Computed values

crystal & symmetry & system & method & remark & result & experiment \\
\hline
CePO$_{4}$ & No. 14 & - & RPBE & - & total magnetic moment per atom 0.2 Bohr magnetons per atom & - \\
CaC2-type SrC$_{2}$ & - & - & optB86b-vdW & - & formation enthalpy -0.1 eV per atom & formation enthalpy = -84.5 kJ/mol, or -0.292 eV/atom (tetragonal, 298 K) \\
Sr(N$_{3}$)$_{2}$ & No. 70 & - & HSE06 & - & ε$_{s}$ 7 & static permittivity = 8.3 \\
K$_{2}$Sn$_{2}$S$_{5}$ (potassium tin sulfide) & No. 15 & - & r2SCAN & - & unit cell dimension a 11.127 Å; b-axis lattice constant 7.825 Å; cell length c 11.686 Å; angle between the a and c axes 108.28 deg & - \\
tetragonal Mn$_{2}$B & No. 140 & - & PBEsol & in its own antiferromagnetic order & total magnetic moment per atom 0.0 Bohr magnetons per atom & - \\
AlSb (aluminum antimonide) & - & - & BLYP & - & TO phonon frequency at Γ 290 cm⁻¹ & zone-centre TO phonon = 319 cm⁻¹ (zincblende) \\
LiI (lithium iodide) & No. 225 & - & r2SCAN0 & - & computed smallest direct band-gap energy E$_{g}$,dir 6.51 eV & band gap = 6.0 eV \\
B2 TmZn & - & - & AM05 & - & polycrystalline shear modulus G 36.9 GPa; orientation-averaged Young's modulus 94.4 GPa; orientation-averaged Poisson's ratio 0.278; second-order elastic constant C$_{11}$ 100 GPa; second-order elastic constant C$_{12}$ 56.4 GPa; second-order elastic constant C$_{13}$ 56.4 GPa & shear modulus = 38.1 GPa (single crystal, 300 K, Hill average of measured single-crystal elastic constants), Young's modulus = 97 GPa (single crystal, 300 K, Hill average of measured single-crystal elastic constants), Poisson's ratio = 0.27 (single crystal, 300 K, Hill average of measured single-crystal elastic constants), C11 = 103 GPa (300 K), C12 = 55.23 GPa (300 K) \\
Cu$_{3}$SbSe$_{4}$ & No. 121 & - & vdW-DF3-opt2 & - & formation enthalpy -0.2 eV per atom & formation enthalpy = -178.6 kJ/mol (powder, 298 K, EMF) \\
MnBr$_{2}$ (manganese bromide) & No. 164 & - & HSEsol & - & computed smallest direct band-gap energy E$_{g}$,dir 4.58 eV & MnBr2 (P-3m1): band gap = 5.1 eV (film, 2 layers, 1.7 K, scanning tunnelling spectroscopy) \\
BaNd$_{2}$ZnO$_{5}$ (barium neodymium zinc oxide) & No. 140 & - & HSE06 & - & ε$_{s}$ 26 & static permittivity = 22.6 (ceramic, microwave frequency) \\
LiSrBO3 & P21/c & - & MS2 & - & formation enthalpy -2.7 eV per atom & - \\
KSi2P3 & C2/c & on the r2SCAN structure & r2SCAN0 & - & computed band gap E$_{g}$ 2.5 eV & - \\
niningerite (MgS) & - & - & PET-OMAD, harmonic, on a structure that the potential relaxed and DFT didn't & - & TO phonon frequency at Γ 251 cm⁻¹ & zone-centre TO phonon = 251 cm⁻¹ (NaCl type) \\
CsPbI$_{2}$Br & No. 62 & on the r2SCAN+rVV10 structure & DD-RSH-CAM with spin-orbit coupling & - & computed band gap E$_{g}$ 1.9 eV & - \\
V$_{2}$AlC MAX phase & - & - & OFR2 & - & polycrystalline shear modulus G 136 GPa; orientation-averaged Young's modulus 328 GPa; orientation-averaged Poisson's ratio 0.204; second-order elastic constant C$_{11}$ 347 GPa; second-order elastic constant C$_{12}$ 85.0 GPa; second-order elastic constant C$_{13}$ 114 GPa & shear modulus = 116 GPa, Young's modulus = 277 GPa (polycrystal, ultrasonic speeds of sound), Poisson's ratio = 0.2 (211 MAX phase) \\
Ti$_{2}$AlC MAX phase & - & - & vdW-DF3-opt2 & - & polycrystalline shear modulus G 117 GPa; orientation-averaged Young's modulus 275 GPa; orientation-averaged Poisson's ratio 0.178; second-order elastic constant C$_{11}$ 310 GPa; second-order elastic constant C$_{12}$ 63.9 GPa; second-order elastic constant C$_{13}$ 64.2 GPa & shear modulus = 118.8 GPa (polycrystal, 298 K, resonant ultrasound spectroscopy), Young's modulus = 277 GPa (polycrystal, ultrasonic speeds of sound), Poisson's ratio = 0.19 (polycrystal, ultrasonic speeds of sound) \\
beryllonite (NaBePO4) & P21/c & - & r2SCAN0 & - & unit cell dimension a 8.076 Å; b-axis lattice constant 7.747 Å; cell length c 16.228 Å; angle between the a and c axes 119.78 deg & - \\
BiCdO$_{2}$Cl & No. 11 & - & PBE0 & - & computed band gap E$_{g}$ 4.7 eV & - \\
orthorhombic PtSi & - & - & B3LYP & - & V/N 16 Å^3/atom & volume = 14.79 Å³/atom (diffraction) \\
β-Ba$_{2}$TiO$_{4}$ & - & - & r2SCANh & - & computed smallest direct band-gap energy E$_{g}$,dir 5.74 eV & - \\
Ti$_{3}$AlC$_{2}$ MAX phase & - & - & LDA & without LO-TO splitting & top zone-centre optical mode 685 cm⁻¹ & highest zone-centre phonon = 663 cm⁻¹ (by Raman scattering) \\
chalcopyrite CuFeS$_{2}$ & - & - & r2SCANh & - & θ$_{D}$ 326 K & Debye temperature = 319 K (tetragonal chalcopyrite, ceramic, 300 K, from elastic constants, derived from ultrasonic sound velocities) \\
Na3AlF6 & P21/c & - & LAK & - & unit cell dimension a 5.313 Å; b-axis lattice constant 5.547 Å; cell length c 9.264 Å; angle between the a and c axes 124.43 deg & a = 5.392, b = 5.601, c = 7.756 Å (monoclinic alpha phase, powder, 5 K, P21/n setting, neutron diffraction, on the paper's own axes) \\
spinel HgCr$_{2}$Se$_{4}$ & - & - & revPBE & - & unit cell dimension a 10.987 Å & a = 10.753 Å (spinel, 298 K) \\
SrGa$_{2}$O$_{4}$ (strontium gallium oxide) & No. 14 & - & B3LYP & - & ε$_{s}$ 10 & static permittivity = 9.2 (ceramic, microwave frequency, sintered at 1275 C) \\
gamma-WO$_{3}$ & - & - & vdW-DF-cx & - & unit cell dimension a 7.463 Å; b-axis lattice constant 7.395 Å; cell length c 10.499 Å; angle between the a and c axes 133.81 deg & a = 7.297, b = 7.528, c = 7.68 Å (monoclinic, powder, P21/n setting, XRD Rietveld refinement, on the paper's own axes) \\
CdO (cadmium oxide) & No. 225 & - & r2SCANh & - & ε$_{s}$ 17 & static permittivity = 22 \\
zinc-blende BP & No. 216 & - & LDA & - & ε$_{s}$ 9 & static permittivity = 11 (cubic, 298 K) \\
Na$_{2}$Ta$_{4}$O$_{11}$ (sodium tantalum oxide) & No. 167 & - & optB86b-vdW & - & V/N 12 Å^3/atom & volume = 11.92 Å³/atom (293 K, diffraction) \\
Ni$_{2}$Mo$_{3}$O$_{8}$ (nickel molybdenum oxide) & No. 186 & - & RPBE & - & formation enthalpy -1.4 eV per atom & - \\
cubic CaZrO$_{3}$ & No. 221 & - & optB86b-vdW & - & V/N 14 Å^3/atom & volume = 12.99 Å³/atom (diffraction) \\